Computed values

Crystal  Symmetry  System  Functional  Remark  Result  expt.
half-Heusler ScRhTe  -  +0.75% isotropic strain within the (001) plane  r²SCAN  -  mean atomic volume 21 Å^3/atom  -
LaYSc2Au4In4  C2/m  -  PET-OMAD-S (machine-learned potential)  -  arithmetic mean of the Voigt and Reuss shear moduli 28.28 GPa; Young's modulus (Voigt–Reuss–Hill average) 76.01 GPa; Poisson's ratio ν_H in the Hill approximation 0.344; longitudinal sound speed in the polycrystalline material 3.460 km/s; polycrystalline transverse sound velocity 1.689 km/s; Debye characteristic temperature from elastic data 202.1 K  -
BSi2As  I-42d  -  GGA-PBEsol  -  mean atomic volume 16 Å^3/atom  -
Ca2ZnNi2  Immm  in the unit cell of Ca2MgNi2  vdW-DF-cx  -  electronic density of states near the Fermi level (within about 0.2 eV) 0.510 states/eV per atom  -
Ca2IrZnC  P4/mmm  -  HSE  -  K_0 79 GPa  -
Hf2ZnIn  P4/mmm  -  rev-vdW-DF2  -  electronic density of states near the Fermi level (within about 0.4 eV) 0.788 states/eV per atom  -
In2GeTe  I-42d  +0.8% isotropic strain within the (001) plane  PET-MAD-S 1.6 (machine-learned potential)  -  mean atomic volume 33 Å^3/atom  -
Pr2Co3CuB4  C222  -  GGA-PBEsol  -  mean atomic volume 12 Å^3/atom  -
Mg2SeTe  P3m1  -1% isotropic strain within the (0001) plane  HSE  -  calculated smallest direct gap 2.595 eV  -
HfZrSiP  R3m  in the unit cell of HfZrAsP  r²SCAN  -  in-plane ρλ product 15.25 10⁻¹⁶ Ω m²; ρ_0λ along c 21.35 10⁻¹⁶ Ω m²  -
LaZrPd2Ge2  P-3m1  -  GGA-PBEsol  -  formation energy per atom -0.9 eV per atom  -
La2CrMoO8  C2  -  r²SCAN  doubtful  net spin moment 0.2 μ_B/atom  -
antiperovskite La3AlN  Pm-3m  -  r2SCAN-L  -  electronic density of states near the Fermi level (within about 0.2 eV) 0.503 states/eV per atom  -
HZnOF  Pnma  sheared by +4.5% between the [100] and [010] axes  optPBE-vdW  -  strain energy 1.782 meV/atom; σ_shear 1.263 GPa  -
Cs2AgI  P4/mmm  -  GGA-PBEsol  -  second-order elastic constant C13 6.32 GPa; second-order elastic constant C33 19.82 GPa; second-order elastic constant C44 7.47 GPa; Poisson's ratio ν_H in the Hill approximation 0.229; longitudinal sound speed in the polycrystalline material 2.081 km/s; polycrystalline transverse sound velocity 1.234 km/s  -
Y2ZnSi  Amm2  -  GGA-PBEsol  -  Poisson's ratio ν_H in the Hill approximation 0.234; longitudinal sound speed in the polycrystalline material 5.355 km/s; polycrystalline transverse sound velocity 3.155 km/s; Debye characteristic temperature from elastic data 370.6 K  -
MgLa2O4  Imma  -  r²SCAN  -  effective mass of electrons 0.52 m0  -
Al4NAs2P  R3m  -  DFT-LDA  -  second-order elastic constant C44 38.48 GPa; Poisson's ratio ν_H in the Hill approximation 0.321; estimated Vickers hardness (empirical correlation) 5.503 GPa; longitudinal sound speed in the polycrystalline material 6.365 km/s; polycrystalline transverse sound velocity 3.271 km/s; Debye characteristic temperature from elastic data 412.7 K  -
Na3In2GaO6  C2/m  -  r²SCAN  -  minimum optical phonon frequency ω_min at the Γ point (imaginary modes negative) 86.64 cm⁻¹  -
CoNi3Cu2  P3m1  -  HSEsol  -  net spin moment 0.7 μ_B/atom  -
Li2Tl2STe3  C2  -1% biaxial strain in the (001) plane  GGA-PBEsol  without LO-TO splitting  highest optical phonon frequency at Γ 400 cm⁻¹  -
Zn2As2O7  C2/c  -  HISS+SOC  -  calculated E_g 5.5 eV  -
AgGa3As2Se2  P-4m2  +1.2% isotropic strain within the (110) plane  HSE  -  calculated E_g 0.8 eV  -
CaSn2Te3  P-3m1  -  GGA-PBEsol  without LO-TO splitting  highest optical phonon frequency at Γ 185 cm⁻¹  -
L12 Pt3Ti  Pm-3m  -  r²SCAN  -  mean atomic volume 15 Å^3/atom  volume = 14.80 Å³/atom (diffraction)
ZnZr3  Pmm2  -  LDA (VWN)  -  ⟨v_F⟩ 2.219 10⁵ m/s  -
Au4Ni3  I4/mmm  -  EAM (force field)  -  K_0 147 GPa  -
WPd2  Immm  +3% biaxial strain parallel to (001), zero out-of-plane strain  HSEsol  -  minimum optical phonon frequency ω_min at the Γ point (imaginary modes negative) 102.6 cm⁻¹  -
PbCdSTe  P3m1  -  PET-OMAD-S (machine-learned potential)  -  formation energy per atom -0.3 eV per atom  -
Ta2Si3C5  P3m1  -  HSE  -  minimum optical phonon frequency ω_min at the Γ point (imaginary modes negative) 58.63 cm⁻¹  -
RbCu3SSe  P3m1  -  r²SCAN  -  formation energy per atom -0.6 eV per atom  -
TiCu2Pd  P4/mmm  -  r2SCAN+rVV10  -  net spin moment 0.4 μ_B/atom  -